DFT results

Within r2SCAN, zirconium tin carbide MAX phase (P6_3/mmc) is found to have a ΔH_f of -0.9 eV per atom.
Zn2CdS3 (Fdd2) was studied in r2SCANh, where its ΔH_f equals -1.0 eV per atom.
OsHf (Pm-3m) was studied in r2SCAN, where its ΔH_f equals -0.8 eV per atom. As measured, OsHf (Pm-3m) has a formation enthalpy of -93.4 kJ/mol, or -0.484 eV/atom.
Within r2SCAN, barium bismuth oxide (Pm-3m) is found to have a ΔH_f of -2.0 eV per atom.
Ag5Sc (C2/m) was studied in r2SCAN, where its ΔH_f equals -0.1 eV per atom.
Within r2SCAN, BeZnO2 (Pna2_1) is found to have a ΔH_f of -2.3 eV per atom.
Ga3Nb3Ti7Sb3 (P-62m) was studied in r2SCAN+rVV10, where its ΔH_f equals -0.5 eV per atom.
Within r2SCAN, Sc5SbTe4 (Immm) is found to have a ΔH_f of -1.3 eV per atom.
germanium disulphide (Ibam) was studied in r2SCAN+rVV10, where its ΔH_f equals -0.4 eV per atom. When GeS2 (P21/c) is measured, the formation enthalpy is -125 kJ/mol (at 298 K, by fluorine bomb calorimetry).
Within r2SCAN, CdCaO2 (P4/mmm) is found to have a ΔH_f of -2.2 eV per atom.
A15 Nb3Te was studied in r2SCAN, where its ΔH_f equals -0.2 eV per atom.
Nb2CaO4 (Pbcm) was studied in PBE0, where its ΔH_f equals -2.8 eV per atom.